Simulation summary

r2SCAN+SOC predicts that Fe2AlB2 MAB phase has a density of states within about 0.2 eV of the Fermi energy of 0.139 states/eV per atom, a largest local magnetic moment (spin contribution) of 1.602 μB and a largest single-atom μ_orb (magnitude) of 0.007 μB. When Fe2AlB2 (Cmmm) is measured, the ordered moment is 1.4 μB (orthorhombic AlFe2B2 type, for Fe, neutron powder diffraction).
rVV10 predicts that Ca2Ge4AsP3 (Pm) (+2.25% shear strain between [010] and [001]) has a density of states within about 0.2 eV of the Fermi energy of 0.061 states/eV per atom, an E(ε) − E(0) of 1.679 meV per atom and a shear stress of 1.062 GPa.
hybrid DFT (HSE06) predicts that Ta2TiMoP4 (Pmm2) has a density of states within about 0.2 eV of the Fermi energy of 0.166 states/eV per atom.
optB86b-vdW predicts that Hf2Mo (Cmcm) (uniaxial [010] strain of +1%) has a density of states within about 0.2 eV of the Fermi energy of 1.151 states/eV per atom.
SCAN predicts that MgYSc2O (P4/mmm) has a density of states within about 0.2 eV of the Fermi energy of 0.565 states/eV per atom.
LAK gives MgNiP (P4/nmm) a density of states within about 0.2 eV of the Fermi energy of 0.506 states/eV per atom.
HISS gives TaW2Mo2C5 (P3m1) a density of states within about 0.2 eV of the Fermi energy of 0.203 states/eV per atom.
hybrid DFT (HSE06) gives Ag2CuSbTe4 (I-42m) a density of states within about 0.2 eV of the Fermi energy of 0.152 states/eV per atom.